Ag1 F12 Nb1 Ta1 in P1 was studied in SevenNet-0 (machine-learned potential) (remark: doubtful: it includes the strain energy of another functional's geometry), where its energy of mixing from Ta2AgF12 and Nb2AgF12 in the P-1 structure equals 0.260 meV/atom. Neutral V_S (site 3 of 3) in ordered CdS0.75Se0.25 in Pm (32-atom cell, chemical potentials of the pure elements) was studied in MACE-MPA-0 (machine-learned potential), where its defect formation energy equals 2.7 eV. Nb_Ta (site 1 of 2) in Pb1 S6 Ta3 in P63/mcm (1-in-12 replacement) was studied in r²SCAN+rVV10+SOC, where its substitution energy equals -0.2 eV. C2 Hf2 O1 S1 Zr2 in P2/m was studied in LDA (remark: doubtful: it includes the strain energy of another functional's geometry), where its energy of mixing from Zr4C2SO and Hf4C2SO in the R-3m structure equals 2.880 meV/atom. Within r2SCAN, the C3 N1 Ti3 V1 (11-20) surface in R3m (7.5 Å thick film) is found to have a work function of 3.8 eV. Within HSE06, a neutral H interstitial in V5GaB2 in I4/mcm (32-atom cell) is found to have a density of states within about 0.4 eV of the Fermi level of 0.358 states/eV per atom. Within r²SCAN+rVV10, an ultrathin sheet of Pt1 S4 V1 in C2/m (1L) is found to have an energy of formation of -0.7 eV/atom. Au3 Ga4 La2 Zn1 in P-4m2 was studied in PBEsol, where its density of states within about 0.4 eV of the Fermi level equals 0.479 states/eV per atom. W2Mo5 in I4/mmm was studied in LDA (remark: doubtful), where its density of states within about 0.2 eV of the Fermi level equals 0.552 states/eV per atom. Within SCAN+rVV10, the (100) surface of Ba2IrO4 in I4/mmm (4.0 Å film) is found to have a density of states within about 0.2 eV of the Fermi level of 0.652 states/eV per atom. Neutral Vac_Ta (site 2 of 3) in C5 Ta3 Ti1 V1 in R3m (supercell of 40 atoms) was studied in vdW-DF-cx (remark: doubtful: the cells may differ in a second way, such as a distortion that only some of them made, so their differences needn't come from the stated change), where its density of states within about 0.4 eV of the Fermi level equals 0.334 states/eV per atom. Within r2SCAN, Au1 N1 Ni1 Sr2 in P4/mmm is found to have a density of states within about 0.4 eV of the Fermi level of 0.483 states/eV per atom. the K6 O2 Se1 (11-20) surface in P-31m (10.3 Å thick film) was studied in r²SCAN+D3(BJ)-ATM, where its surface energy equals 0.3 J/m2. Within SevenNet-0 (machine-learned potential), neutral V_Hf in Al1 C2 Hf1 Nb2 in P63/mmc (48-atom cell, chemical potentials of the pure elements) is found to have a defect formation energy of 5.6 eV. Neutral Al_In in Al3 Ga2 In1 P6 in P3m1 (48-atom cell, chemical potentials of the pure elements) was studied in PBEsol, where its defect formation energy equals -1.0 eV. Within PBEsol, the ordered In0.25Al0.75As (11-20) surface in P3m1 (8.2 Å thick film) is found to have an ionization energy of 5.4 eV. Within PBEsol, the P1 Pd1 Sr1 (11-20) surface in P-6m2 (6.1 Å thick film) is found to have a theoretical band gap of 0.0 eV. Ba1 O2 Zn1 in Pna21 was studied in r²SCAN+D3(BJ), where its volume equals 17 Å³/atom. In the lab, Ba1 O2 Zn1 (P3121) shows a volume of 16.84 Å³/atom (diffraction). As_Se in Ag1 Ba1 S2 Se1 Y1 in Cmcm (1-in-6 replacement) was studied in r2SCAN, where its lattice constant a equals 4.144 Å, its lattice constant b equals 14.06 Å, its lattice constant c equals 10.62 Å, its mean distance from the doped site to its 6 nearest neighbours equals 2.877 Å and its change in volume per atom equals 0.105 %. Within r²SCAN+D3(BJ), Se8 Sn3 Te1 in R-3m is found to have a volume of 27 Å³/atom. Within r2SCAN, the ordered Ba0.5Ca1.5Ge (110) surface in Pmc21 (4.3 Å thick film) is found to have an ionization energy of 2.1 eV. Within optB88-vdW, As3 Ca2 Li8 P1 in Pm (remark: doubtful: it includes the strain energy of another functional's geometry) is found to have an energy of formation of -0.9 eV/atom. Pt_B (site 2 of 4) in β-B3Si (1-in-24 replacement) was studied in r2SCAN, where its lattice constant a equals 8.440 Å, its lattice constant b equals 12.87 Å, its lattice constant c equals 6.229 Å, its mean distance from the doped site to its 6 nearest neighbours equals 2.149 Å and its change in volume per atom equals 3.813 %. Within HSE06, Ag1 I3 Tl2 in R-3 is found to have a theoretical widest gap near the Fermi level of 3.230 eV and a theoretical gap between filled and empty levels of 3.230 eV.